## ScTlCl2F4 (C2/m, monoclinic)
DFT (r2SCAN) results
atomic volume: 18.0 Å³ per atom

## lithium hexafluorostannate (P-31m, trigonal)
DFT (r2SCAN) results
remark: doubtful: two programs disagree under PBEsol
phonon thermal conductivity perpendicular to the c-axis at 300 K: 4.406 W/(m K)

## calcium thioaluminate (R-3m, rhombohedral)
DD-r²SCANH results
computed band gap: 3.67 eV
measured: CaAl2S4 (Fddd): optical gap = 4.83 eV (at 13 K, by optical absorption, on a single crystal)

## CdPdAu6 (I4/mmm)
MS0 results
computed band gap: 0.00 eV

## GdTeCl (P4/nmm, tetragonal)
hybrid DFT (HSE06) results
remark: without LO-TO splitting
highest optical phonon frequency at Γ: 261 cm⁻¹

## ordered Sn0.375Ge0.375Si0.25 (R3m, rhombohedral)
hybrid DFT (HSE06) results
formation energy per atom: 0.16 eV atom⁻¹

## zinc blende indium(III) phosphide, (110) biaxial strain, ε∥ = -2.25%, ε⊥ = 0
GFN1-xTB (tight binding) results
strain energy Es: 13.75 meV/atom
average in-plane stress (σxx + σyy)/2 (tensile > 0): -3.859 GPa

## Cd3Mg2SeTe4 (R3m, rhombohedral), (10-10) biaxial strain, ε∥ = +2.4%, ε⊥ = 0
hybrid DFT (HSE06) results
avg. NN distance rNN: 2.788 Å
distance from cadmium to the closest atom in its first coordination shell: 2.765 Å
longest Cd bond length in the first coordination shell: 2.887 Å